Tl2AlF5 (Cmcm): calculated and measured properties

Volume. Calculations give 19.37 Å³/atom with PBE and 18.17 Å³/atom with r2SCAN. Experiment gives 19.32 Å³/atom (diffraction).